Formula & Space group & System & Method & Remark & Result & measured \\
\hline
ordered W0.5Mo0.5Se2 & - & 2D slab, ΔL/L0 = +2.25% along the in-plane direction orthogonal to a shortest lattice vector, other dimensions clamped & HSEsol & - & calculated VBM–CBM gap 1.9 eV & - \\
tetragonal BaTiO3 & P4mm & -3% uniaxial strain along [001] & PBE & without LO-TO splitting & ω_max(Γ) 531 1/cm & unstrained BaTiO3 (tetragonal perovskite, P4mm): highest zone-centre phonon = 520 cm⁻¹ (powder, 300 K, Raman spectroscopy) \\
wurtzite gallium(III) phosphide & P63mc & - & PBEsol+D3(BJ) & - & average volume per atom 20 Å3/atom & GaP (F-43m): volume = 20.24 Å³/atom (diffraction) \\
rock-salt titanium monocarbide & - & - & PBEsol & - & average volume per atom 10 Å3/atom & volume = 10.13 Å³/atom (diffraction) \\
ordered Hg0.5Mg0.5Se & P3m1 & - & PBE0 & - & calculated VBM–CBM gap 1.8 eV & - \\
W2ReO9 (tungsten rhenium oxide) & Cmmm & - & PET-OMAD-S (machine-learned potential) & - & lowest optical phonon frequency at Γ (imaginary shown as negative) -53.37 1/cm & - \\
ordered MgSi0.5Ge0.5O3 & R3 & - & B3LYP+D3(BJ) & - & calculated VBM–CBM gap 6.6 eV & - \\
AlCu3 intermetallic & Pmm2 & - & PBEsol & - & E_f -0.2 eV atom⁻¹ & AlCu3 (phase not stated): formation enthalpy = -16.8 kcal/mol (298 K) \\
Al2CoNi & P4/mmm & - & LDA & - & D(E) averaged from about 0.2 eV below to about 0.2 eV above EF 0.562 states/eV per atom; maximum spin magnetic moment on a single atom 0.000 μB & - \\
TaW5Mo2 & Pm & +1% biaxial strain in the (010) plane & PBEsol & - & D(E) averaged from about 0.2 eV below to about 0.2 eV above EF 0.441 states/eV per atom; E_strained − E_unstrained 4.756 meV per atom; avg. in-plane stress (+ = tension) 4.778 GPa & - \\
IrCoAl2 intermetallic & P4/mmm & uniaxially strained by +2% along [110], zero transverse strain & PBEsol & - & D(E) averaged from about 0.2 eV below to about 0.2 eV above EF 0.308 states/eV per atom; Fermi-surface average of vF 4.059 10⁵ m/s; spin polarisation of the electronic states near the Fermi level 16.09 %; maximum spin magnetic moment on a single atom 0.282 μB; E_strained − E_unstrained 5.734 meV per atom; uniaxial stress (tension positive) 7.453 GPa & - \\
L10 CoPt & P4/mmm & - & MS2 & doubtful: it includes the strain energy of another functional's geometry & E − E(CsCl-type) -357.6 meV per atom & - \\
Na6CdI8 (sodium cadmium iodide) & Fm-3m & - & LDA & doubtful: it includes the strain energy of another functional's geometry & E_f -1.4 eV atom⁻¹ & - \\
cubic perovskite cesium lead tribromide & - & uniaxially strained by +3% along [110], zero transverse strain & PET-OMAD-S (machine-learned potential) & - & E_strained − E_unstrained 3.339 meV per atom; uniaxial stress (tension positive) 0.866 GPa & - \\
Nb4VN5 (niobium vanadium nitride) & I4/mmm & - & PBE & - & lattice parameter along the a axis 3.078 Å; unit-cell parameter c 22.13 Å; mass per unit volume 7.800 g/cc; ⟨dNN⟩ 2.147 Å & - \\
Ta3C2 (tantalum carbide) & R3m & fixed Zr3C2 cell & PBE & - & D(E) averaged from about 0.2 eV below to about 0.2 eV above EF 0.504 states/eV per atom & - \\